Simulation summary

Task: estimate the HSE06 result for Pd$_{4}$NiAuSn$_{2}$ intermetallic [Pmmm].
Answer: volume 15.8 Å^3/atom

Task: estimate the SevenNet-0 (machine-learned potential) result for Sr$_{3}$TeS$_{6}$ [C2/m].
Answer: volume 27.0 Å^3/atom

Task: estimate the LDA result for manganese [Im$\bar{3}$m] (under 10 GPa).
Answer: volume 9.9 Å^3/atom
Experimentally, Mn (I-43m) at ambient pressure has a volume of 12.20 Å³/atom (diffraction).

Task: estimate the SOGGA result for AgCuZnGeTe4 [I-4] (+1% biaxial strain in the (001) plane).
Answer: volume 27.9 Å^3/atom

Task: estimate the r2SCAN result for Cu$_{3}$Au$_{2}$AgPb$_{2}$ intermetallic [Amm2].
Answer: volume 19.0 Å^3/atom

Task: estimate the PET-OMat-S (machine-learned potential) result for SrZrO3 [R-3].
Answer: volume 15.3 Å^3/atom
When SrZrO3 (Pnma) is measured, the volume is 13.79 Å³/atom (diffraction).

Task: estimate the PBEsol+U result for Mg$_{2}$GdAu intermetallic [I4/mmm].
Answer: volume 20.4 Å^3/atom

Q: What does PBEsol give for GdRhGa [C2/m]?
A: The volume is 19.7 Å^3/atom.

Task: estimate the PBEsol result for B2 VRu [Pm-3m] (at 4 GPa).
Answer: volume 12.9 Å^3/atom
When VRu (Pm-3m) at ambient pressure is measured, the volume is 13.37 Å³/atom (diffraction).

Task: estimate the r2SCAN result for LiRa$_{2}$ReO$_{6}$ (lithium radium rhenium oxide) [Fm$\bar{3}$m].
Answer: volume 14.2 Å^3/atom

Task: estimate the r2SCAN+rVV10 result for LaIrFeB2 [I-4m2].
Answer: volume 14.6 Å^3/atom

Q: What does r2SCAN give for LaIr2Zn2 [I4/mmm]?
A: The volume is 18.5 Å^3/atom.

Task: estimate the LDA result for sulphur dioxide [Fm$\bar{3}$m].
Answer: volume 9.5 Å^3/atom
When SO2 (Aea2) is measured, the volume is 18.45 Å³/atom (143 K, diffraction).

Q: What does r2SCAN give for Sc$_{4}$InY$_{2}$Sb$_{7}$ (scandium indium yttrium antimonide) [R$\bar{3}$m] (under 4.5 GPa)?
A: The volume is 25.6 Å^3/atom.

Q: What does BEEF-vdW give for PtAgCu6 [P4/mmm]?
A: The volume is 13.6 Å^3/atom.

Q: What does MACE-MPA-0 (machine-learned potential) give for Fe$_{7}$Al intermetallic [I4/mmm] (+3.6% equibiaxial strain in (001))?
A: The volume is 12.3 Å^3/atom.

Task: estimate the MACE-MPA-0 (machine-learned potential) result for Mn$_{6}$NiBi$_{2}$ intermetallic [P$\bar{6}$2m] (-3% equibiaxial strain in (10$\bar{1}$0)).
Answer: volume 16.8 Å^3/atom

Task: estimate the r2SCAN result for Sc$_{4}$Ag$_{2}$AuAl intermetallic [R$\bar{3}$m].
Answer: volume 19.7 Å^3/atom

Q: What does PBEsol give for Ti$_{4}$CoO$_{8}$ (titanium cobalt oxide) [C2/m]?
A: The volume is 10.7 Å^3/atom.

Q: What does PET-OMAD-S (machine-learned potential) give for Sb2Ga2P3As [P3m1]?
A: The volume is 25.5 Å^3/atom.

Q: What does r2SCAN give for RbKHgSb (rubidium potassium mercury antimonide) [F$\bar{4}$3m]?
A: The volume is 34.0 Å^3/atom.

Q: What does rigid-ion Morse (force field) give for Ba4Ge3O10 [I4/mmm]?
A: The volume is 13.1 Å^3/atom.

Task: estimate the r2SCAN+D3(BJ) result for CaSbO$_{3}$ [R$\bar{3}$].
Answer: volume 13.5 Å^3/atom

Q: What does OFR2 give for Zr$_{4}$P (zirconium phosphide) [Pm$\bar{3}$m]?
A: The volume is 23.3 Å^3/atom.